Simulation summary

Li3CuO3 (P42/mnm) by SevenNet-0 (machine-learned potential) => formation energy -1.48 eV/atom
MoReS2Se2 (P-6m2, hexagonal), (0001) plane strained biaxially by +1.2% by optB88-vdW => theoretical band gap 0.00 eV
TiBi2S6 (Fdd2, orthorhombic) by PBEsol => atomic volume 30.5 Å^3/atom
Ge3Si3N8 (Cc) by PBE => theoretical band gap 3.24 eV
Al4Sb3P (P-43m, cubic), uniaxial ε_[111] = +3%, ε⊥ = 0 by HSE06@PBE => theoretical band gap 1.27 eV
MgPb2TeO6 (Fm-3m), +0.5% biaxial strain in the (001) plane by PBE => mass per unit volume 8.313 g/cm3, mean nearest-neighbour distance 2.142 Å, shortest bond length from Pb to its first coordination sphere 2.856 Å, longest center-to-vertex distance in the Pb coordination polyhedron 2.869 Å, strain component in the direction normal to (001) -0.427 %
SrBi (Cmcm, orthorhombic) by PBEsol => N(E) within ~0.2 eV of EF 0.735 states/eV per atom, average electron speed at the Fermi level 3.996 10⁵ m/s
HgZn3S4 (P-4m2, tetragonal), (001) plane strained biaxially by -1.2% by Stillinger-Weber (force field) => strain energy per atom 1.520 meV/atom, average in-plane stress (tensile positive) -0.925 GPa
MoNbSe4 (P-6m2, hexagonal), at a pressure of 4 GPa by PBE+D3(BJ) => unit cell dimension a 3.299 Å, c-axis length 12.14 Å, mass per unit volume 7.324 g/cm3, mean nearest-neighbour distance 2.540 Å, shortest bond length from Se to its first coordination sphere 2.521 Å, longest center-to-vertex distance in the Se coordination polyhedron 2.559 Å
La2Mn2O3Se2 (I4/mmm, tetragonal), non-spin-polarized by HSEsol => theoretical band gap 0.00 eV; vs experimental value: La2Mn2O3Se2 (I4/mmm): optical gap = 1.38 eV (powder, absorption onset)
Li2GeTeO6 (R3, rhombohedral) by LDA => theoretical band gap 1.67 eV; vs experimental value: band gap = 4.65 eV (powder, diffuse reflectance)
Ga4InN5 (R-3m, rhombohedral), (0001) plane strained biaxially by +1% by PBEsol => unit cell dimension a 3.075 Å, c-axis length 37.29 Å, mass per unit volume 7.565 g/cm3, mean nearest-neighbour distance 2.151 Å, shortest bond length from N to its first coordination sphere 2.126 Å, longest center-to-vertex distance in the N coordination polyhedron 2.278 Å
Pt4SeS7, 2D sheet by GLLB-SC => effective mass of electrons 0.85 m0
Zn4S3Se (Pm), +0.75% uniaxial strain along [001] by mBJ => harmonic average of the effective mass of holes over crystal directions 0.589 m0
Ag3In3GaSb (Pm, monoclinic) by PBE => formation energy 0.04 eV/atom
BiAuH2F2 (R3m, rhombohedral) by HSE06 (remark: doubtful: the step to a band edge, which was taken from another method's bands, may not hold here) => theoretical band gap 0.00 eV
GaAlS3 (Imma, orthorhombic) by PBEsol => N(E) within ~0.2 eV of EF 0.119 states/eV per atom
TaSi3C4 (P3m1, trigonal) by PBE => atomic volume 11.5 Å^3/atom
zinc-blende AlAs, +3% [001] uniaxial strain by PBE => atomic volume 23.8 Å^3/atom; vs experimental value: unstrained AlAs (F-43m): volume = 22.67 Å³/atom (diffraction)
TiMoIr3Co3 (P-4m2), +2% biaxial strain in the (001) plane by PW91 => N(E) within ~0.2 eV of EF 0.717 states/eV per atom
Sn3As4 (I-43d, cubic) by rev-vdW-DF2 => atomic volume 28.6 Å^3/atom
B13C2 (R-3m), +1.5% biaxial strain in the (10-10) plane by PBE => N(E) within ~0.4 eV of EF 0.216 states/eV per atom, strain energy per atom 4.943 meV/atom, average in-plane stress (tensile positive) 7.561 GPa
Ga4AsSb2P (Pm, monoclinic), with the lattice vectors of In4AsSb2P by r²SCAN (remark: doubtful) => N(E) within ~0.2 eV of EF 0.047 states/eV per atom
HfSSe, 2D sheet by r²SCAN => average in-plane Young's modulus Y2D 79.65 N/m
In3Ga3S2Se4 (Cm, monoclinic), -1% [100] uniaxial strain by r2SCAN+D3(BJ) => harmonic average of the effective mass of holes over crystal directions 0.320 m0, strain energy per atom 0.290 meV/atom, σ_uniaxial (tensile > 0) -0.260 GPa
TaNbAsP (Imm2), -1.6% biaxial strain in the (100) plane by PBEsol => strain energy per atom 8.793 meV/atom, average in-plane stress (tensile positive) -5.298 GPa
ScGaN2 (P-3m1, trigonal) by WC => theoretical minimum direct band gap 0.994 eV
ZrTe2 (P-3m1), -0.75% biaxial strain in the (0001) plane by LDA => atomic volume 27.4 Å^3/atom
AuCu3-type ScIn3 by LDA => N(E) within ~0.2 eV of EF 0.500 states/eV per atom
Mn2Ni4MgSi (R-3m, rhombohedral) by PBEsol => mass per unit volume 7.022 g/cm3, mean nearest-neighbour distance 2.398 Å, unit cell dimension a 4.042 Å, c-axis length 19.91 Å, mean bond length between the Mg site and its 14 nearest neighbours 2.676 Å
Mo4BCP2 (P-3m1) by SevenNet-0 (machine-learned potential) => isotropic shear modulus μ (Hill approximation) 60.51 GPa, polycrystalline Young's modulus (Hill) 169.3 GPa, elastic constant C11 333.7 GPa, elastic constant C12 232.4 GPa, elastic constant C13 259.0 GPa, elastic constant C33 366.1 GPa
rock-salt AgF by optB86b-vdW => average electron speed at the Fermi level 2.073 10⁵ m/s